Calculated properties

[DFT-PBEsol] N3WY (Pm), +2.4% biaxial strain in the (001) plane: strain-induced change in total energy = 12.50 meV/atom, mean in-plane stress (negative in compression) = 5.442 GPa
[DFT-PBEsol] vanadium aluminum carbide (V2AlC) (R3m): bulk modulus K = 181 GPa [measured: V2AlC (P63/mmc): bulk modulus = 152 GPa (polycrystal, ultrasonic speeds of sound)]
[DFT (r2SCAN)] ordered Cd0.25Hg0.75Se (Pm-3m): average volume per atom = 23.5 Å³/atom
[DFT-PBEsol] MoIr3 (P63/mmc): formation energy from the elements = -0.35 eV atom⁻¹
[DFT (r2SCAN)] Nb2GaAl3 (R-3m), at 9 GPa: density of states within about 0.2 eV of the Fermi energy = 0.511 states/eV per atom
[WC] LiRhSnZr (F-43m): mh* (harmonic average over directions) = 0.951 m0
[optPBE-vdW] Bi3ScSe3Te3 (R3m): computed electronic band gap = 0.80 eV
[Stillinger-Weber (force field)] Cd3Zn2Te5 (I-4m2): G_VRH = 19.85 GPa, E_VRH = 52.14 GPa, single-crystal elastic constant C11 = 80.04 GPa, single-crystal elastic constant C12 = 27.42 GPa, single-crystal elastic constant C13 = 34.80 GPa, single-crystal elastic constant C33 = 65.93 GPa
[optB88-vdW+SOC] CoFeInV (F-43m) (remark: not the ground state): net spin moment = 0.26 μ_B/atom
[hybrid DFT (HSE06)] WNi3 (P63/mmc), on the lattice of WIr3: computed electronic band gap = 0.00 eV
[DFT-PBEsol] Ag2BiSbSe4 (P2/m): G_VRH = 22.11 GPa, E_VRH = 60.00 GPa, Voigt-Reuss-Hill Poisson ratio ν_VRH = 0.357, longitudinal acoustic velocity (polycrystalline average) = 3.594 km/s, S-wave velocity of the polycrystalline material = 1.696 km/s, Debye temperature from elastic constants = 199.0 K
[vdW-DF-cx] BBr2MgO3RbZn (R3): mh* (harmonic average over directions) = 2.140 m0